Simulation summary

Calculations on CuNiMg2 (space group P4/mmm, tetragonal) with r2SCAN+rVV10 yield a V/N of 14 Å3/atom. Calculations on AlCsSeS (space group Ama2, orthorhombic) with DFT (r2SCAN) yield a V/N of 37 Å3/atom. With DFT (r2SCAN), we obtain for Al3P2Sb (space group I-4m2, tetragonal) (-1% uniaxial strain along [001]) a V/N of 23 Å3/atom. In the lab, Y2Si2O7 (C2/m) shows a volume of 12.92 Å³/atom (280 K, diffraction). Calculations on thortveitite-type Y2Si2O7 with r2SCAN+D3(BJ)-ATM yield a V/N of 13 Å3/atom. With SOGGA11, we obtain for GaIn3As3Sb (space group Pm, monoclinic) (+1.5% uniaxial strain along [001]) a V/N of 29 Å3/atom. With HISS+SOC, we obtain for W10NbTa (space group P-1, triclinic) a V/N of 16 Å3/atom. With DFT (r2SCAN), we obtain for La2CuLiSi2 (space group Amm2) a V/N of 22 Å3/atom. With mBEEF, we obtain for Ti4RhAg (space group P4/mmm) a V/N of 16 Å3/atom.